Mo2S3 (space group P21/m), +2.4% biaxial strain in the (100) plane by PET-OMat-S (machine-learned potential) -> volume 17 Å³ per atom [expt.: unstrained Mo2S3 (P21/m): volume = 16.48 Å³/atom (diffraction)]
wurtzite GaN (space group P63mc) by HSE03 -> theoretical smallest direct gap 3.009 eV [expt.: band gap = 3.39 eV (2H, direct)]
NbMnLi<sub>2</sub>O<sub>4</sub> (space group Imma) by DFT (PBE) -> lattice constant a 5.869 Å, lattice constant b 6.156 Å, lattice constant c 8.958 Å, density 4.632 g/cm³, mean distance to the nearest neighbour 2.084 Å, shortest distance from O to its first shell of neighbours 2.012 Å
HfS<sub>2</sub> (space group P-3m1), with the lattice vectors of HfSe<sub>2</sub> by r²SCAN+rVV10 -> theoretical band gap 1.7 eV [expt.: unstrained HfS2 (P-3m1): band gap = 1.9 eV]
AlIn<sub>2</sub>NAs<sub>2</sub> (space group P3m1), P = 4.5 GPa by DFT (PBE) -> density of states within about 0.2 eV of the Fermi level 0.160 states/eV per atom
Pb3NiNb2O9 (space group Cm) by PBE+U -> largest spin moment on one atom 1.800 μB
CrSi<sub>2</sub> (space group I4/mmm) by DFT (PBEsol) -> elastic Debye temperature 858.3 K [expt.: CrSi2 (P6222): Debye temperature = 793 K (single crystal, from elastic constants, from the single-crystal elastic constants of Nakamura)]
Pb2CdSe3 (space group P-3m1) by DFT-LDA -> volume 25 Å³ per atom